crystal  space group  system  theory  remark  V/N [Å^3/atom]  measured
tetragonal Al₄CuTi  I4/mmm, tetragonal  -  LDA  -  17.8  -
K2CrH5  P4/mmm  -  r²SCAN  not the ground state  16.0  -
tetragonal ZnRuTi₂  P4/mmm, tetragonal  +1% uniaxial strain along [001]  r²SCAN  -  14.9  -
trigonal Ga₃In₃N₄As₂  P3m1, trigonal  -  PET-MAD-S 1.6+D3(BJ) (machine-learned potential)  -  16.6  -
tetragonal VTiSi  P4/nmm, tetragonal  -1% uniaxial strain along [100]  HSEsol  -  13.9  -
monoclinic NbScSrBaO₆  Cm, monoclinic  +0.5% biaxial strain in the (001) plane  PET-MAD-S 1.6 (machine-learned potential)  -  13.7  -
cubic Cu₂O  Pn-3m, cubic  -3% uniaxial strain along [110]  GGA-PBEsol  -  12.5  unstrained Cu2O (Pn-3m): volume 12.97 Å³/atom (diffraction)
hexagonal Ga₂CuAgO₄  P-6m2, hexagonal  at 3 GPa  r²SCAN  -  11.2  -
cubic IrNaCs₂Cl₆  Fm-3m, cubic  +1.6% uniaxial strain along [110]  rev-vdW-DF2  -  27.6  -
hexagonal PdIrGe  P-62m, hexagonal  -  SevenNet-l3i5 (machine-learned potential)  -  15.4  -
monoclinic MoWSnS₆  Cm, monoclinic  +2% uniaxial strain along [010]  MACE-MPA-0+D3(BJ) (machine-learned potential)  -  19.7  -
cubic SnMgF₆  Fm-3m, cubic  -  LDA  -  14.8  -
tetragonal SiC  P4₂/mnm, tetragonal  -2% uniaxial strain along [100]  vdW-DF3-opt1  -  10.7  unstrained SiC (51-layer polytype, R3m): volume 10.34 Å³/atom (diffraction)
monoclinic ordered Si₀.₅Ge₀.₅O₂  Cc, monoclinic  +1.6% biaxial strain in the (001) plane  GGA-PBEsol  -  16.1  -
orthorhombic Ga₃Co₃Mn₃Nb₂Ta  Imm2, orthorhombic  -  MACE-MPA-0 (machine-learned potential)  -  13.4  -
InSbO3  Pna21  -  r²SCAN  -  17.7  -